DFT results

Q: What does PET-OMAD-S (machine-learned potential) give for Cu4RhTi (F-43m, #216)?
A: The longitudinal wave speed c_L in a polycrystal is 5.405 km/s, the polycrystalline transverse sound velocity is 2.661 km/s and the Debye temperature derived from elastic moduli is 385.2 K.

Task: estimate the HSE result for Ga3Y6Zn2Si (I4mm, #107).
Answer: theoretical band gap 0.00 eV

Q: What does rVV10 give for CoBr3 (C2/m, #12) (at the lattice parameters of RhBr3)?
A: The theoretical band gap is 0.63 eV.

Q: What does SCAN give for ScBa2AsS2O4 (I4/mmm, #139) (remark: doubtful: it includes the strain energy of another functional's geometry)?
A: The ΔH_f is -2.15 eV atom⁻¹.

Task: estimate the GGA-PBEsol result for WMoRu (P4/nmm).
Answer: average DOS within approximately ±0.2 eV of the Fermi level 0.734 states/eV per atom, Voigt–Reuss–Hill shear modulus 90.67 GPa, Young's modulus (Voigt–Reuss–Hill average) 245.7 GPa, elastic stiffness constant C11 377.3 GPa, elastic stiffness constant C12 279.6 GPa and elastic stiffness constant C13 230.4 GPa

Task: estimate the GGA-PBEsol result for SrMgYWO6 (Cm) (on the lattice of CaMgYWO6).
Answer: average DOS within approximately ±0.2 eV of the Fermi level 0.513 states/eV per atom

Q: What does r2SCAN+SOC give for PbRh4La4Si3 (I4mm, #107)?
A: The ΔH_f is -0.87 eV atom⁻¹.

Q: What does SevenNet-0+D3(BJ) (machine-learned potential) give for Au3La3SbP2H3 (R3, #146)?
A: The ΔH_f is -0.81 eV atom⁻¹.

Task: estimate the r²SCAN result for ScZrRhCu (F-43m) (at 6 GPa) (remark: without LO-TO splitting).
Answer: top zone-centre optical mode 245 cm-1

Task: estimate the MACE-MPA-0 (machine-learned potential) result for GaFe3Si2 (P6/mmm, #191).
Answer: ΔH_f -0.28 eV atom⁻¹

Task: estimate the vdW-DF-C09 result for AgBa4 (Pm-3m, #221).
Answer: V/N 49.6 Å³/atom

Task: estimate the optB86b-vdW result for SnCu4 (I4/m, #87).
Answer: V/N 13.7 Å³/atom

Q: What does LDA give for wurtzite CdS (P63mc, #186) (ε_biax = +1% in the (11-20) plane)?
A: The strain-induced change in total energy is 1.262 meV/atom and the mean in-plane normal stress in the tension-positive convention is 0.849 GPa.

Task: estimate the r²SCAN result for V4Ni (C2/m) (-3% biaxial strain in the (001) plane) (remark: without LO-TO splitting).
Answer: top zone-centre optical mode 293 cm-1

Q: What does SG4 give for Na3SeO4H (P-43m)?
A: The theoretical band gap is 2.63 eV.

As measured, unstrained SnMnCu2S4 (I-42m) has an ordered moment of 4.28 μB (single crystal, for Mn, 2 K, single-crystal neutron diffraction).
Q: What does HSE give for SnMnCu2S4 (I-4, #82) (at the lattice parameters of Cu2MgSnS4)?
A: The largest local magnetic moment (spin contribution) is 4.373 Bohr magnetons.

Task: estimate the MACE-MPA-0 (machine-learned potential) result for Ga5InNPSb4 (Pmm2, #25).
Answer: lowest zone-center optical phonon frequency (negative if imaginary) 43.49 cm-1

Q: What does r²SCAN give for AuSr2As (R-3m, #166)?
A: The directionally averaged hole effective mass (harmonic mean) is 0.456 m₀.

Measurements on Al0.5In0.5P (alloy, F-43m) find a smallest direct gap of 2.69 eV (film, 5 K).
Task: estimate the rSCAN result for AlInP2 (P3m1, #156).
Answer: theoretical band gap 1.78 eV

Task: estimate the HSE result for BiMgO3 (R-3, #148) (under biaxial strain of +2% in the (10-10) plane, other dimensions fixed).
Answer: lowest zone-center optical phonon frequency (negative if imaginary) 94.15 cm-1

Q: What does GGA-PBEsol give for LaY3O (P4/mmm)?
A: The polycrystalline transverse sound velocity is 2.477 km/s and the Debye temperature derived from elastic moduli is 283.1 K.

Task: estimate the GGA-PBEsol result for InBN2 (P-4m2) (+3% uniaxial strain along [001]).
Answer: strain-induced change in total energy 9.057 meV/atom and σ (uniaxial, tension positive) 10.22 GPa

Task: estimate the r²SCAN result for MgBeGe2As4 (I-4) (on the lattice of MgBeSn2As4) (remark: without LO-TO splitting).
Answer: top zone-centre optical mode 395 cm-1

Q: What does LDA give for CuInLa2Si2 (P-6m2, #187)?
A: The V/N is 22.2 Å³/atom.